DFT results

Crystal  Symmetry  System  Functional  Remark  Result  lab value
Ga<sub>2</sub>GeS  I-42d  -  r2SCAN with spin–orbit coupling  -  valence split off energy 0.15 eV; valence spin splitting 29 meV; valence spin splitting coefficient α 0.28 eV Å; conduction spin splitting 0.00 meV  -
Sc<sub>5</sub>Co<sub>2</sub>Te  I4/mcm  -  r2SCAN meta-GGA  -  sizes of spin moments (with spin-orbit coupling, Co) 0.71 μB; net spin moment (with spin-orbit coupling) 1.11 μB per formula unit  -
CsAg(SeO<sub>4</sub>)<sub>2</sub>  C2/m  -  r2SCAN meta-GGA  -  energy above hull 31 meV/atom; cohesive energy 3.39 eV/atom; density 4.31 g/cm³  -
BaMg<sub>2</sub>GaSi  I4mm  -  r2SCAN meta-GGA  -  electrons per atom (filled shells, Si 3p) 4.0; band centre from the Fermi level (filled shells, Si 3p) -2.11 eV  -
CaV<sub>2</sub>O<sub>4</sub>  R3m  -  r2SCAN+U  -  largest spin moment within a sphere 1.53 μB  CaV2O4 (monoclinic distorted CaFe2O4-type, P21/c): ordered moment = 0.97 μB (single crystal, for V, 6 K, single-crystal neutron diffraction)
Ba2HOI  C2/m  -  r2SCAN+rVV10  -  distance to the next valence band 0.13 eV  -
Sc<sub>5</sub>GeBi<sub>4</sub>  I4/m  -  r2SCAN+rVV10  -  absorption of a small sphere in water (400 to 700 nm) 13 μm²/μm³; absorption of a small sphere in water (700 to 1350 nm) 6.8 μm²/μm³  -
TaV<sub>3</sub>Se<sub>8</sub>  P-6m2  -  r2SCAN+rVV10  -  volume 21.0 Å³/atom  -
CH<sub>5</sub>O<sub>3</sub>P  P2<sub>1</sub>/c  -  HSE06 hybrid DFT  -  theoretical least direct gap 8.12 eV; theoretical band gap with spin-orbit coupling 8.12 eV  -
Ba<sub>4</sub>SbOTe  Cmcm  -  r2SCAN+rVV10  -  volume 35.6 Å³/atom  -
AgFe<sub>2</sub>Br<sub>8</sub>  C2/m  -  r2SCAN+U+rVV10 shifted to the HSE06 gap  -  refractive index at 589 nm (at 25° from a) 1.68; refractive index at 589 nm (at 18° from c) 1.92; refractive index at 589 nm (along b) 2.04  -
HfTiCSe  P6<sub>3</sub>mc  -  r2SCAN meta-GGA  -  mean Bader basin volume (Hf) 12.4 Å³; mean Bader basin volume (Ti) 9.3 Å³; mean Bader basin volume (C) 14.5 Å³; mean Bader basin volume (Se) 22.6 Å³  -
Fe<sub>13</sub>Ir<sub>3</sub>  Amm2  193Ir nuclear gamma resonance (NGR) spectrum  r2SCAN meta-GGA  -  mean isomer shift against Ir metal 0.71 mm/s  -
P<sub>2</sub>Se  Cm  -  r2SCAN+rVV10  -  elastic constant (C11) 25.1 GPa; elastic constant (C12) 7.0 GPa; elastic constant (C13) 8.0 GPa; elastic constant (C22) 142 GPa; elastic constant (C23) 13.8 GPa; elastic constant (C33) 18.3 GPa  -
YRh<sub>2</sub>Si  P6<sub>3</sub>/mmc  -  r2SCAN meta-GGA  -  interband ε2 (0.5 eV) 60; interband ε2 (0.75 eV) 76; interband ε2 (1 eV) 40; interband ε2 (1.25 eV) 32; interband ε2 (1.5 eV) 29; interband ε2 (2 eV) 21  -
Ca<sub>3</sub>PdAl<sub>3</sub>  C2/m  -  r2SCAN meta-GGA  -  states at the Fermi level per eV per atom of its element (Ca 3d) 0.42; states at the Fermi level per eV per atom of its element (Pd 4d) 0.15; states at the Fermi level per eV per atom of its element (Al 3p) 0.61  -
MoFe<sub>2</sub>Ni<sub>9</sub>  P4/mmm  -  r2SCAN meta-GGA  -  permittivity at 633 nm (ε1) -12; permittivity at 633 nm (ε2) 40  -
SrIrGa  P-6m2  -  r2SCAN meta-GGA  -  mean Bader basin volume (Sr) 19.3 Å³; mean Bader basin volume (Ir) 32.0 Å³; mean Bader basin volume (Ga) 19.7 Å³  -
CaCu2Ge  P63/mmc  -  r2SCAN meta-GGA  -  mean Bader basin volume (Ca) 14.7 Å³; mean Bader basin volume (Cu) 17.7 Å³; mean Bader basin volume (Ge) 23.5 Å³  -
Rh2PtIn3  P-3m1  -  r2SCAN meta-GGA  -  colour CIELAB (L*) 71; colour CIELAB (a*) 6; colour CIELAB (b*) 4; colour CIELAB (C*) 7  -
Cr<sub>3</sub>GaC<sub>2</sub>  P6<sub>3</sub>/mmc  -  r2SCAN meta-GGA  -  log moment slope with log volume 1.36; hydrostatic bulk modulus 155 GPa  -
Sc6GeS4  Cmcm  -  r2SCAN meta-GGA  -  formation energy -1.75 eV/atom  -
La<sub>2</sub>RhAg  P2<sub>1</sub>/m  -  r2SCAN meta-GGA  -  nearest neighbours (Ag–Ag) 2.88 Å; nearest neighbours (La–Rh) 2.91 Å  -
Ba3FeSbO7  I4mm  -  HSE06 hybrid DFT  -  sizes of the largest moments within atomic spheres (Fe) 3.90 μB; sizes of the largest moments within atomic spheres (O) 0.17 μB  -
ThGeS<sub>4</sub>  I4<sub>1</sub>/amd  -  r2SCAN+rVV10  -  distance to the next valence band 0.35 eV  -
Fr<sub>2</sub>Mn<sub>3</sub>Cl<sub>8</sub>  C2/m  -  r2SCAN+U+rVV10  -  largest spin moment within a sphere 4.49 μB  -
V<sub>3</sub>MoRu<sub>2</sub>  P4/mmm  -  r2SCAN meta-GGA  -  theoretical band gap 0.00 eV  -
Y2BiO5  P21/c  -  r2SCAN meta-GGA  -  states at the Fermi level 0.063 per eV per atom  -
Pr<sub>2</sub>H<sub>4</sub>S  R-3m  -  HSE06 hybrid DFT  4f levels left out  theoretical band gap 2.07 eV  -
LiInSnSe<sub>4</sub>  I-4  -  r2SCAN with spin–orbit coupling  -  valence split off energy 0.36 eV; valence spin splitting 19 meV; valence spin splitting coefficient α 0.25 eV Å; conduction spin splitting 0.00 meV; conduction spin splitting coefficient α 0.07 eV Å  -
Pd9In2Sb  P4/mmm  -  r2SCAN meta-GGA  -  mean Bader basin volume (Pd) 16.3 Å³; mean Bader basin volume (In) 14.7 Å³; mean Bader basin volume (Sb) 16.8 Å³  -
FePt2  I4/mmm  -  r2SCAN meta-GGA  -  interband ε2 (3 eV) 15; interband ε2 (5 eV) 6.6  -